With r2SCAN meta-GGA, we obtain for Mo3PtSe3STe4 in Cm an atomic volume of 24 A^3/atom.
With r2SCAN meta-GGA, we obtain for Ca6Cu6AsP3Sb2 in P-6 an atomic volume of 19 A^3/atom.
Calculations on Mg2PtAg3 in P2/m with DFT (PBEsol) yield an atomic volume of 17 A^3/atom.
Calculations on LiCdPSe4 in I-4 with r2SCAN meta-GGA yield an atomic volume of 27 A^3/atom.
Calculations on WVO4 in I41md with r2SCAN meta-GGA yield an atomic volume of 10 A^3/atom.
With PET-OMat-S (machine-learned potential), we obtain for YNbN2 in P63/mmc an atomic volume of 12 A^3/atom.
Calculations on Ga2Al3PSb4 in C2 with HSE06 hybrid DFT yield an atomic volume of 27 A^3/atom.
Calculations on Ra4TeSH4 in Cmmm with DFT (PBEsol) yield an atomic volume of 26 A^3/atom.
Calculations on chalcopyrite MgSiP2 in I-42d with HSE06 hybrid DFT yield an atomic volume of 21 A^3/atom. Experimentally, MgSiP2 (I-42d) has a volume of 20.65 Å³/atom (diffraction).
With EAM (force field), we obtain for TaAg3Pt5 in Imm2 an atomic volume of 16 A^3/atom.
With DFT (PBEsol), we obtain for orthorhombic palladium monogermanide an atomic volume of 16 A^3/atom. In experiments on it, the volume is 15.75 Å³/atom (diffraction).
Calculations on Ba3LaO4 in C2/m with r2SCAN meta-GGA yield an atomic volume of 20 A^3/atom.
With DFT (PBEsol), we obtain for Cu2CdI4 in Fmm2 an atomic volume of 32 A^3/atom.
Calculations on CsCl-type PdAl with LAK yield an atomic volume of 15 A^3/atom.
Calculations on Na2O in P42/mnm with SevenNet-0+D3(BJ) (machine-learned potential) yield an atomic volume of 16 A^3/atom. In the lab, Na2O (Fm-3m) shows a volume of 14.25 Å³/atom (diffraction).
With HSE06 hybrid DFT, we obtain for La2Ru2Ir2As3P in C2 an atomic volume of 19 A^3/atom.
Calculations on BaMgAu2Zn in I-4m2 with PET-OMAD-S (machine-learned potential) yield an atomic volume of 23 A^3/atom.
With EAM (force field), we obtain for CuPdAu10 in C2/m an atomic volume of 16 A^3/atom.
Calculations on MgAgCu2 in I-4m2 with MACE-MPA-0 (machine-learned potential) yield an atomic volume of 15 A^3/atom.
With DFT (PBEsol), we obtain for AgAuCu2F12 in C2 an atomic volume of 12 A^3/atom.
Calculations on Ga13N2 in R-3m with r2SCAN+SOC yield an atomic volume of 19 A^3/atom.
Calculations on Pt12SiGe3 in P-42m with DFT (PBEsol) yield an atomic volume of 15 A^3/atom.
Calculations on Sr2AgGa in Amm2 with DFT (PBEsol) yield an atomic volume of 30 A^3/atom.
With HSE06 hybrid DFT, we obtain for Sr2PtH6 in Cmce an atomic volume of 12 A^3/atom.